Calculated properties

Pt2PdAl (space group Fmmm)
functional: LAK
remark: doubtful: it includes the strain energy of another functional's geometry
heat of formation: -0.64 eV per atom

Fe5NiGa2 (space group I4/mmm), -2% isotropic strain within the (100) plane
functional: CHGNet 0.3.0 (machine-learned potential)
average volume per atom: 11.6 A^3/atom

Cr3Si-type Ti3Pt, +1% isotropic strain within the (111) plane
functional: MEAM (force field)
average volume per atom: 16.6 A^3/atom
expt.: unstrained Ti3Pt (Pm-3n): volume 15.91 Å³/atom (diffraction)

HfRuTe (space group F-43m)
functional: AM05
remark: doubtful: the gap is so narrow that the bands may be crossed or inverted
theoretical bandgap: 0.09 eV

Sr4GeS5 (space group I4), at 4 GPa
functional: HSE12s
remark: without LO-TO splitting
highest Γ-point phonon frequency: 277 cm-1

CoSn2 (cobalt distannide) (space group I4/mcm), [110] axis strained uniaxially by -1.5%
functional: DFT-r2SCAN
mean transverse normal strain: 0.377 %

HfGeSe4 (space group I41/a), -1.2% uniaxial strain along [100]
functional: SevenNet-0 (machine-learned potential)
remark: without LO-TO splitting
highest Γ-point phonon frequency: 209 cm-1

Bi2S3 (bismuth(III) sulfide) (space group R-3c), [0001] axis strained uniaxially by +0.8%
functional: SevenNet-0 (machine-learned potential)
softest optical mode frequency at q = 0 (negative if unstable): 20.03 cm-1

V6AlSn (space group Amm2)
functional: TM
average volume per atom: 14.4 A^3/atom

KLuSe2 (space group P-3m1)
functional: r2SCAN+D3(BJ)
remark: without LO-TO splitting
highest Γ-point phonon frequency: 187 cm-1

CsBe4P3 (space group P4/mmm)
functional: DFT-PBEsol
remark: doubtful
static dielectric constant: 15.4

CaCd4Zn2 (space group I4/mmm)
functional: DFT-r2SCAN
phonon-limited basal-plane resistivity at 300 K: 17.23 μΩ cm
c-axis resistivity due to electron-phonon scattering at 300 K: 16.18 μΩ cm
EPC constant λ: 0.464
mean free path l_e of conduction electrons at 300 K: 9.583 nm

L10 NiFe (space group P4/mmm), +3.6% [001]/[100] shear strain
functional: DFT-HSE06
theoretical bandgap: 0.00 eV

Fe2Ni2In (space group R-3m)
functional: DFT-r2SCAN
remark: without LO-TO splitting
highest Γ-point phonon frequency: 242 cm-1

SrAg2PtGe (space group I4mm)
functional: SG4
average DOS within approximately ±0.2 eV of the Fermi level: 0.452 states/eV per atom

CaPtN (space group P4_2/mmc), +4.5% equibiaxial strain in (110), other strain components zero
functional: PET-MAD-S 1.6 (machine-learned potential)
remark: without LO-TO splitting
highest Γ-point phonon frequency: 734 cm-1